In experiments on BaSn (Cmcm), the volume is 38.53 Å³/atom (diffraction). BaSn (Cmcm) was studied in PET-OMat-S (machine-learned potential), where its volume per atom equals 40.8 Å³ per atom.
AlBN2 (R3m) (+3% biaxial strain in the (0001) plane) was studied in PET-OMat-S (machine-learned potential), where its volume per atom equals 8.7 Å³ per atom.
Within PBE+D3(BJ), NaTl-type LiCd is found to have a volume per atom of 17.8 Å³ per atom.
Within GGA-PBEsol, VTiSi4 (F222) is found to have a volume per atom of 13.1 Å³ per atom.
In experiments on ZnS (F-43m) at ambient pressure, the volume is 19.78 Å³/atom (diffraction). Within Stillinger-Weber (force field), zinc-blende ZnS (F-43m) (at p = 6 GPa) is found to have a volume per atom of 18.8 Å³ per atom.
Within r²SCAN, HfNbC2 (P-6m2) is found to have a volume per atom of 12.3 Å³ per atom.
Within PET-OMAD-S (machine-learned potential), SrPbF4 (P4/mmm) is found to have a volume per atom of 16.5 Å³ per atom.
Cd2BeSeTe2 (I-4m2) was studied in r²SCAN, where its volume per atom equals 28.7 Å³ per atom.
In experiments on Cu (Fm-3m), the volume is 11.81 Å³/atom (diffraction). Cu (Fm-3m) was studied in RPBE, where its volume per atom equals 12.4 Å³ per atom.
Experimentally, Li2Se (Fm-3m) has a volume of 18.05 Å³/atom (diffraction). Within PET-OMat-S (machine-learned potential), antifluorite lithium selenide is found to have a volume per atom of 18.0 Å³ per atom.
GaAl3N4 (I-42m) (-3% biaxial strain in the (100) plane) was studied in SevenNet-0+D3(BJ) (machine-learned potential), where its volume per atom equals 10.4 Å³ per atom.
Experiment gives ZnTe (P63mc) at ambient pressure a volume of 27.59 Å³/atom (diffraction). wurtzite ZnTe (P63mc) (at 3 GPa) was studied in LDA, where its volume per atom equals 25.4 Å³ per atom.
In2AsN (P-4m2) was studied in r²SCAN, where its volume per atom equals 21.4 Å³ per atom.
Cd3S2Se (I-4m2) was studied in PBEsol+D3, where its volume per atom equals 24.8 Å³ per atom.
Within GGA-PBEsol, ordered ZnTe0.5Se0.5 (P-4m2) is found to have a volume per atom of 25.1 Å³ per atom.
When LuAuGe (P63mc) at ambient pressure is measured, the volume is 19.68 Å³/atom (diffraction). LuAuGe (P63mc) (at 4 GPa) was studied in GGA-PBEsol, where its volume per atom equals 18.8 Å³ per atom.
As measured, CaC2 (P-1) has a volume of 16.32 Å³/atom (diffraction). Within MACE-MPA-0 (machine-learned potential), CaC2-I (I4/mmm) is found to have a volume per atom of 16.4 Å³ per atom.
As measured, unstrained ScAs (Fm-3m) has a volume of 20.39 Å³/atom (diffraction). B1 scandium arsenide (under biaxial strain of +2% in the (001) plane) was studied in r²SCAN, where its volume per atom equals 21.2 Å³ per atom.
antifluorite Mg2Ge (Fm-3m) (at 1.5 GPa) was studied in LDA, where its volume per atom equals 20.7 Å³ per atom.
Experiment gives Be (P63/mmc) at ambient pressure a volume of 8.11 Å³/atom (diffraction). Within PET-OMAD-S (machine-learned potential), Be (beryllium) (P63/mmc) (at p = 4.5 GPa) is found to have a volume per atom of 7.6 Å³ per atom.
In experiments on Pd (Fm-3m), the volume is 14.71 Å³/atom (diffraction). Pd (palladium) was studied in GGA-PBEsol, where its volume per atom equals 14.6 Å³ per atom.
Within r²SCAN, In2NP (P-4m2) is found to have a volume per atom of 20.2 Å³ per atom.
Measurements on ZrPtGe (Pnma) find a volume of 16.91 Å³/atom (295 K, diffraction). Within GGA-PBE, ZrPtGe (F-43m) is found to have a volume per atom of 19.8 Å³ per atom.
As measured, unstrained Au (Fm-3m) has a volume of 16.96 Å³/atom (diffraction). Au (gold) (under biaxial strain of +2% in the (001) plane) was studied in r²SCAN, where its volume per atom equals 17.6 Å³ per atom.
Within PET-OMat-S (machine-learned potential), cubic boron antimonide is found to have a volume per atom of 18.3 Å³ per atom.
When Y (P63/mmc) is measured, the volume is 33.01 Å³/atom (diffraction). hexagonal close-packed yttrium was studied in GGA-PBEsol, where its volume per atom equals 31.4 Å³ per atom.
When CsCl (Pm-3m) is measured, the volume is 35.04 Å³/atom (diffraction). Within LDA, B2 cesium chloride is found to have a volume per atom of 31.4 Å³ per atom.
Within GGA-PBEsol, AlBAs2 (P-4m2) (at p = 2 GPa) is found to have a volume per atom of 17.7 Å³ per atom.
In experiments on LaZn (Pm-3m), the volume is 26.37 Å³/atom (diffraction). LaZn (R-3m) was studied in PET-OMAD-S (machine-learned potential), where its volume per atom equals 24.9 Å³ per atom.
Within GGA-PBE, ordered Cd0.5Hg0.5Te (P-4m2) is found to have a volume per atom of 36.6 Å³ per atom.
In experiments on unstrained Bi2O2Se (I4/mmm), the volume is 18.49 Å³/atom (diffraction). Within PBE+D4, Bi2O2Se (I4/mmm) (+0.75% biaxial strain in the (001) plane) is found to have a volume per atom of 18.8 Å³ per atom.
In experiments on TiC (Fm-3m), the volume is 10.13 Å³/atom (diffraction). Within GGA-PBEsol, rock-salt titanium carbide is found to have a volume per atom of 9.9 Å³ per atom.